- HfZr4N5 (Immm, No. 71), at p = 4 GPa: optB88-vdW calculated electronic band gap 0.00 eV
- Ba3W2O9 (R-3c), +1.5% shear strain between [1-100] and [0001]: LDA calculated electronic band gap 3.38 eV
- 10H-SiC (P3m1), +1% uniaxial strain along [1-100]: PBE0@PBE calculated electronic band gap 3.51 eV [measured: unstrained SiC (hexagonal, P63mc): band gap 3.26 eV]
- LaCl3 (P63/m), on the lattice of LaBr3: HSE06@PBE calculated electronic band gap 6.03 eV [measured: LaCl3 (hexagonal, P63/m): band gap 7.0 eV (single crystal, Ce-doped)]
- cubic RbMgF3: PW91 calculated electronic band gap 7.18 eV
- Cd2ZnTe3 (Cm), Imm2 order: revPBE+D3(BJ) calculated electronic band gap 0.97 eV
- stishovite (SiO2) (P42/mnm): GW (G0W0@LDA) calculated electronic band gap 7.66 eV [measured: optical gap 8.75 eV (single crystal, 290 K, optical absorption threshold)]
- Al2AsSb (Ima2, No. 46): HSE06@PBE calculated electronic band gap 1.14 eV
- SrTi2ZrO6 (P4/mmm): HSE06 calculated electronic band gap 0.00 eV
- MgAgAs-type ScAuSn: HSE06 calculated electronic band gap 0.29 eV
- rhombohedral BaTiO3 (R3m): GLLB-SC calculated electronic band gap 4.66 eV [measured: BaTiO3 (P4mm): band gap 3.3 eV (n-type)]
- In3Al2As5 (R3m), +2% biaxial strain in the (0001) plane: HSE06 calculated electronic band gap 0.92 eV
- NaPbI3 (Pm-3m, No. 221): PBE calculated electronic band gap 1.12 eV
- MnZnS2 (Cm, No. 8): PBEsol calculated electronic band gap 1.34 eV
- TaNbC2 (C2, No. 5): MS2 calculated electronic band gap 0.00 eV
- Tl2InSbS4 (I-42m): PBE calculated electronic band gap 0.92 eV
- GaAlO3 (Cm, No. 8): HSE06 calculated electronic band gap 4.75 eV [measured: GaAlO3 (alloy, R-3c): band gap 6.45 eV (film, XPS energy-loss onset)]
- MgZnO2 (R-3m, No. 166): PBE0@PBE calculated electronic band gap 5.47 eV [measured: MgZnO2 (alloy, P63mc): band gap 4.5 eV (film)]
- Ti2N2O (Cmc2_1, No. 36), at the lattice parameters of Ge2N2O: PBEsol calculated electronic band gap 2.07 eV
- Al4Sb3As (P-43m, No. 215), at the lattice parameters of Ga4Sb3As: HSE06 calculated electronic band gap 1.38 eV
- open-framework Si (Si24), (100) biaxial strain, ε = -3%: HSE06@PBE (remark: doubtful: the step to a band edge, which was taken from another method's bands, may not hold here) calculated electronic band gap 0.80 eV [measured: unstrained Si (Si24, orthorhombic, Cmcm): band gap 1.3 eV (direct, approximate value)]
- TiCoAgAl (P4mm, No. 99), (001) biaxial strain, ε = -2.4%: PBEsol calculated electronic band gap 0.00 eV
- La3YO6 (P3m1, No. 156): PBE calculated electronic band gap 3.93 eV
- HfTa2NbN4 (P3m1, No. 156), P3m1 configuration, 10% heteroatomic pairs: LDA calculated electronic band gap 0.00 eV